Simulation summary

| crystal | space group | case | theory | remark | result | lab value |
|---|---|---|---|---|---|---|
| Ir3Rh | #12 | (010)-oriented surface, 4.1 Å thin film | GGA-PBEsol | - | work function Φ 4.9 eV | - |
| GaAlNAs | #156 | (11-20)-oriented surface, 7.2 Å thin film | GGA-PBE | - | ionisation energy 5.0 eV | - |
| B1 lithium hydride | - | - | r²SCAN | - | mean atomic volume 8 Å^3/atom | volume = 8.45 Å³/atom (diffraction) |
| BeSnP2 | - | (110) film, about 10 Å thick, orientation given in the ordered crystal's axes, with antimony in place of the outermost phosphorus | HSE06@PBE | - | ionisation energy 4.8 eV | - |
| face-centered cubic gold | - | (111)-oriented surface, 11.8 Å thin film | GGA-PBE | - | electronic DOS in a window of about ±0.2 eV centered on the Fermi energy 0.306 states/eV per atom | - |
| HfO2 (hafnium oxide) | - | (100) film, thickness ≈ 10 Å | AM05 | - | ionisation energy 7.7 eV | - |
| wurtzite boron nitride | - | (11-20)-oriented surface, 5.1 Å thin film | GGA-PBE | - | average nearest-neighbor distance ⟨dNN⟩ 1.465 angstrom; geometric slab thickness excluding atomic radii 3.727 angstrom; shortest interatomic contact 1.419 angstrom | - |
| ordered Hg0.5Zn0.5S0.5Se0.5 | #160 | (11-20)-oriented surface, 6.1 Å thin film | HSE06@PBE | - | theoretical energy gap 2.2 eV | - |
| NiCuSb2 | P-3m1 | - | r²SCAN | - | unit-cell edge length a 4.063 angstrom; length of lattice vector c 5.109 angstrom; mass per unit volume 8.315 g/cc; average nearest-neighbor distance ⟨dNN⟩ 2.584 angstrom; shortest interatomic contact 2.554 angstrom | a = 4.051, c = 5.138 Å (diffraction) |
| Ge2STe | Pmc21 | - | PBE0@PBE | - | theoretical energy gap 1.7 eV | - |
| spinel MgRh2O4 | #227 | neutral v_Mg center, periodic cell with 28 atoms | GGA-PBE | - | theoretical largest eigenvalue gap in the neighborhood of the Fermi level 0.756 eV; theoretical occupied-unoccupied gap 0.000 eV | - |
| Cd2SnS2Se | I4mm | Ga substituting for Sn, 1 in 5 | GGA-PBEsol | - | substitutional energy -0.1 eV | - |
| TaW | - | (100) film, about 11 Å thick, with Al for the outermost W | GGA-PBEsol | - | theoretical energy gap 0.0 eV | - |
| TiMoN | #119 | (100)-oriented surface, 4.2 Å thin film | PET-MAD-S 1.6 (machine-learned potential) | - | surface energy 2.1 J/m2 | - |
| Ge2BiSbTeSe4 | #8 | - | GGA-PBEsol | doubtful: the cell and its end members may not have kept one structure | ΔE_mix vs. Cm Ge2BiSbTe5 and Cm Ge2BiSbSe5 -1.113 meV per atom | - |
| orthorhombic GeS | Pnma | sheet, 1 layer | HSE06@PBE | - | theoretical energy gap 2.3 eV | GeS (Pnma): band gap = 1.6 eV (nanostructure, 60 layers, absorption edge) |
| InScSe3 | #194 | (11-20)-oriented surface, 8.6 Å thin film | GGA-PBE | doubtful: it includes the strain energy of another functional's geometry | surface energy 0.1 J/m2 | - |
| BiSbSe2Te | #160 | sheet, 2-layer slab | HSE06@PBE | - | ionisation energy 5.5 eV | - |
| Hf4CN3 | #221 | - | CHGNet 0.3.0 (machine-learned potential) | - | bulk modulus 258 GPa | - |
| Au3AgIn | P3m1 | - | r²SCAN | - | electronic DOS in a window of about ±0.2 eV centered on the Fermi energy 0.316 states/eV per atom | - |
| HfTe2 | P-3m1 | sheet, 1 layer | DFT-LDA | - | cleavage energy Ecl 0.3 J/m2 | - |
| PtCdSb3 | #107 | sheet, 3-layer slab | DFT-LDA | - | electronic DOS in a window of about ±0.2 eV centered on the Fermi energy 0.517 states/eV per atom | - |
| CaCr2O4 (calcium chromite) | #227 | - | GGA-PBEsol | - | harmonic mean of the directional hole effective masses 2.906 m_0; maximum atom-resolved spin moment 2.843 Bohr magnetons | CaCr2O4 (Pnma): ordered moment = 2.88 μB (for Cr, 1.5 K, neutron powder diffraction) |
| AlGaMgO4 | #160 | (11-20)-oriented surface, 7.9 Å thin film | GGA-PBE | - | average nearest-neighbor distance ⟨dNN⟩ 1.907 angstrom; geometric slab thickness excluding atomic radii 7.022 angstrom; shortest interatomic contact 1.825 angstrom | - |
| TiNbGe4 | #22 | - | MACE-MPA-0 (machine-learned potential) | - | lowest optical-branch frequency at the BZ center (negative for an imaginary mode) 102.3 1/cm | - |
| Li2SnF6 (lithium hexafluorostannate) | #162 | (10-10)-oriented surface, 17.5 Å thin film | r²SCAN | - | average nearest-neighbor distance ⟨dNN⟩ 1.963 angstrom; geometric slab thickness excluding atomic radii 15.60 angstrom; shortest interatomic contact 1.875 angstrom | - |
| ordered CdS0.5Se0.5 | #123 | (110)-oriented surface, 10.9 Å thin film | MACE-MPA-0 (machine-learned potential) | - | surface energy 0.2 J/m2 | - |
| Ta2O5 (tantalum pentoxide) | #59 | (010)-oriented surface, 6.6 Å thin film | GGA-PBEsol | doubtful: it includes the strain energy of another functional's geometry | surface energy 0.9 J/m2 | - |
| SnGe2C3 | #9 | P_C center (site 2 of 3), site fraction 1/18 | GGA-PBEsol | - | unit-cell edge length a 5.828 angstrom; cell parameter along the b axis 10.15 angstrom; length of lattice vector c 5.795 angstrom; ⟨d⟩ from the doped site to its 4 NNs 2.335 angstrom; atomic volume change ΔΩ/Ω0 2.955 % | - |
| A15 Mo3Ga | - | Pb_Ga center, site fraction 1/8 | DFT-LDA | - | electronic DOS in a window of about ±0.4 eV centered on the Fermi energy 0.483 states/eV per atom | - |
| TiSn3Se8 | #12 | Sb_Se center (site 3 of 4), 12.5% Sb-doped | LAK | - | electronic DOS in a window of about ±0.4 eV centered on the Fermi energy 0.224 states/eV per atom | - |
| BaAlSi | #187 | - | AM05 | - | electronic DOS in a window of about ±0.4 eV centered on the Fermi energy 0.534 states/eV per atom | - |